PBE gives tetragonal SrRuO3 (I4/mcm, tetragonal) a volume per atom of 12 Å^3/atom. As measured, SrRuO3 (Pnma) has a volume of 12.08 Å³/atom (diffraction).